First-principles data

r²SCAN run on GeSi6C [P3m1] finished: V/N = 18.0 Å³ per atom
r²SCAN run on AuAg5 [P-62m] finished: ρph(300 K) in the ab plane = 2.725 uOhm cm, c-axis ρe-ph at room temperature = 2.771 uOhm cm, e-ph coupling constant = 0.164, mean free path of electrons at room temperature = 36.37 nm
HSE06 run on ordered Hf0.5Zr0.5SnS4 [I-4m2] finished: V/N = 23.5 Å³ per atom
HSE06 run on ScTiN [P-6m2], in the unit cell of ScZrN (remark: without LO-TO splitting) finished: highest phonon wavenumber at q = 0 (without LO–TO splitting) = 554 1/cm
PBEsol run on Rb2NbSeI2Br3 [Fmm2] finished: V/N = 34.3 Å³ per atom
r²SCAN run on Y4CSeS2 [P2/m] finished: lattice constant a = 6.709 angstrom, cell length b = 3.841 angstrom, lattice parameter c = 6.850 angstrom, ρ_calc = 5.080 g/cm^3, average nearest-neighbor distance = 2.648 angstrom, conventional unit-cell parameter β = 109.0 degrees
PBEsol run on TaMoPd2 [Cmmm] finished: Poisson's ratio from the Hill-averaged bulk and shear moduli = 0.306, longitudinal wave speed cL in a polycrystal = 5.393 km/s, speed of sound (shear waves, polycrystal) = 2.853 km/s, θD from the mean sound velocity = 383.0 K
MGGAC run on Be2PbZnTe4 [P3m1] finished: electron effective mass = 0.73 m_0
r²SCAN run on ordered MgS0.2Se0.8 [Immm] finished: lowest zone-center optical phonon frequency (negative if imaginary) = 95.35 1/cm, average lattice thermal conductivity at room temperature = 6.227 W/m·K, κl,avg (300 K, no isotope scattering) = 6.323 W/m·K
r²SCAN run on AsAlNP [P2221] finished: V/N = 16.5 Å³ per atom
LDA run on Na2InSbI6 [R3] finished: V/N = 36.5 Å³ per atom
SevenNet-0 (machine-learned potential) run on AgGeSiAs3 [P1] finished: highest zone-center phonon frequency of the computed cell = 335.6 1/cm
r²SCAN+D3(BJ)-ATM run on SrSiF6 [R-3], on the lattice of CaSiF6 finished: calculated band gap = 8.71 eV
PBEsol run on TiMo3 [Fm-3m] (remark: without LO-TO splitting) finished: highest phonon wavenumber at q = 0 (without LO–TO splitting) = 299 1/cm
PBEsol run on MgCN2 [R-3m] finished: V/N = 10.9 Å³ per atom
BEEF-vdW run on LaIn2BiTe4 [P2/m], under biaxial strain of +2.4% in the (001) plane finished: total energy per atom referenced to zero strain = 5.417 meV per atom, average in-plane stress (tensile positive) = 0.935 GPa
BLYP run on Ca2SnO4 [Pbam] finished: V/N = 13.8 Å³ per atom; vs lab value: volume 13.02 Å³/atom (diffraction)
PBEsol run on Al7PSb6 [I-4m2] finished: electron effective mass = 0.21 m_0
r²SCAN run on Nb2CrMn [Fm-3m], +2% uniaxial strain along [001] finished: ρ_calc = 8.335 g/cm^3, average nearest-neighbor distance = 2.666 angstrom, shortest bond length from Cr to its first coordination sphere = 2.666 angstrom, maximum first-shell Cr–neighbour separation r_max = 2.666 angstrom, mean lateral strain ε_lat = -0.462 %
r²SCAN run on SrCaNi2Zn [Imm2] finished: calculated band gap = 0.00 eV
PBEsol+D3(BJ) run on RbKLi2Se2 [P4mm] (remark: without LO-TO splitting) finished: highest phonon wavenumber at q = 0 (without LO–TO splitting) = 400 1/cm
r²SCAN run on Cs2Ag2TiS4 [C222] finished: harmonic average of the effective mass of holes over crystal directions = 0.862 m_0
r²SCAN run on BaBiSbO6 [P312] (remark: without LO-TO splitting) finished: highest phonon wavenumber at q = 0 (without LO–TO splitting) = 639 1/cm
rMGGAC run on ordered LiAlSe1.5Te0.5 [C2] (remark: doubtful) finished: harmonic average of the effective mass of holes over crystal directions = 0.729 m_0
optB86b-vdW run on L12 Mn3Ge [Pm-3m], +2% biaxial strain in the (001) plane, other dimensions held finished: electronic DOS in a window of about ±0.2 eV centered on the Fermi energy = 1.281 states/eV per atom, mean magnitude of the group velocity on the Fermi surface = 1.744 10⁵ m/s, spin polarisation of the electronic states near the Fermi level = 44.44 %, maximum spin magnetic moment on a single atom = 1.773 Bohr magnetons, total energy per atom referenced to zero strain = 11.48 meV per atom, average in-plane stress (tensile positive) = 7.165 GPa; vs lab value: unstrained Mn3Ge (Pm-3m): ordered moment 0.87 μB (powder, for Mn, saturation magnetisation per Mn)
optB88-vdW run on double perovskite NaLa2TaO6, uniaxial [100] strain of +1% finished: calculated band gap = 4.02 eV
MACE-MPA-0+D3(BJ) (machine-learned potential) run on antiperovskite Sr3SnO [Pm-3m], +1.6% uniaxial strain along [001] finished: lowest zone-center optical phonon frequency (negative if imaginary) = 76.49 1/cm
PBEsol+SOC run on TaRhCo [P63/mmc], -1.5% biaxial strain in the (0001) plane finished: electronic DOS in a window of about ±0.2 eV centered on the Fermi energy = 0.866 states/eV per atom
GAM run on ordered Cs0.5Li0.5I [P4/nmm], uniaxial [001] strain of -1.5% finished: lowest zone-center optical phonon frequency (negative if imaginary) = 10.74 1/cm, direction-averaged optical dielectric constant = 3.049, long-wavelength refractive index n∞ averaged over polarisation directions = 1.746, Δn (ne − no) = -0.028
HSE06 run on La4NiAl3 [Pmm2] finished: E_form = -0.39 eV atom⁻¹
r²SCAN+D3(BJ) run on Hf2PtSe3STe2 [Cm] (remark: without LO-TO splitting) finished: highest phonon wavenumber at q = 0 (without LO–TO splitting) = 356 1/cm
HSE06 run on SnSi2Ge3 [I-4m2], uniaxial [001] strain of -1% finished: calculated direct band gap = 0.753 eV